Simulation summary

DFT-LDA predicts that the thallium silver selenide TlAgSe (P4/nmm, no. 129) has a calculated energy band gap of 0.0 eV.
HSE06 hybrid DFT gives Cd2Hg2Zn4SeS7 (Pm) a calculated energy band gap of 1.7 eV.
HSE06+D3(BJ) gives Sn<sub>2</sub>H<sub>2</sub>Cl<sub>4</sub> (P2<sub>1</sub>/c, no. 14) a calculated energy band gap of 4.4 eV.
SCAN gives MgZn<sub>4</sub>Se<sub>2</sub>Te<sub>3</sub> (R3m, no. 160) a calculated energy band gap of 1.0 eV.
HSEsol predicts that Cs3RbK2As2 (P3m1) has a calculated energy band gap of 0.5 eV.
r2SCAN+rVV10 gives tritin tetroxide (P2<sub>1</sub>/c, no. 14) (-1.5% biaxial strain in the (100) plane) a calculated energy band gap of 1.9 eV. As measured, Sn3O4 (P21/c) has a band gap of 2.46 eV (powder, nanostructure, UV-vis diffuse reflectance).
WC predicts that In<sub>4</sub>N<sub>2</sub>AsSb (P3m1, no. 156) has a calculated energy band gap of 0.0 eV.
r2SCAN meta-GGA predicts that C<sub>8</sub>H<sub>32</sub>N<sub>4</sub>O<sub>16</sub>P<sub>4</sub> (I-4, no. 82) (at 4 GPa) has a calculated energy band gap of 6.5 eV.
LAK gives the hafnium zirconium nickel silicide HfZr<sub>2</sub>NiSi<sub>4</sub> (Pm, no. 6) a calculated energy band gap of 0.0 eV.
optB88-vdW predicts that Mg<sub>2</sub>HfZrCo<sub>2</sub>Ga<sub>2</sub> (P-4m2, no. 115) (on the lattice of Mg2HfZrRh2Ga2) has a calculated energy band gap of 0.0 eV.
r2SCAN meta-GGA gives ZrCoZn<sub>5</sub> intermetallic (P4/mmm, no. 123) (-2.4% biaxial strain in the (001) plane, other dimensions held) a calculated energy band gap of 0.0 eV.
HSE06 hybrid DFT predicts that a 2D sheet of HfSnTeS<sub>3</sub> has a calculated energy band gap of 0.0 eV.